First-principles data

1. Cd3HgSe4 in I-42m: HSE06 volume 29.1 Å³/atom
2. AgH3NBr in P21/m: r2SCAN static dielectric constant 6.5
3. antiperovskite Ca3SnO, -4.5% [111] uniaxial strain: PBEsol energy relative to the unstrained cell 18.45 meV/atom, uniaxial stress, positive in tension -6.053 GPa
4. MgO in Fm-3m: WC volume 9.4 Å³/atom; vs experimental value: volume = 9.34 Å³/atom (diffraction)
5. Zn3ScAlS6 in R3m: PET-OMAD-S+D3(BJ) (machine-learned potential) volume 19.1 Å³/atom
6. GaAl2PN2 in P3m1: LDA volume 13.0 Å³/atom
7. In6P4SbAs in Cm, (010) biaxial strain, ε = +1.5%: PBEsol computed band gap 0.00 eV
8. TaWMo2S8 in P3m1: vdW-DF-cx density of states within about 0.4 eV of the Fermi level 0.183 states/eV per atom
9. Fr2PIBr4 in I4mm: LDA+SOC volume 37.3 Å³/atom
10. SiC in I212121, -1% biaxial strain in the (001) plane: PBEsol volume 10.7 Å³/atom; vs experimental value: unstrained SiC (24-layer polytype, R3m): volume = 10.37 Å³/atom (diffraction)
11. KTaF6 in Fm-3m: PBEsol bulk modulus 15 GPa
12. K2GeH6 in Fm-3m: MACE-MPA-0 (machine-learned potential) bulk modulus 14 GPa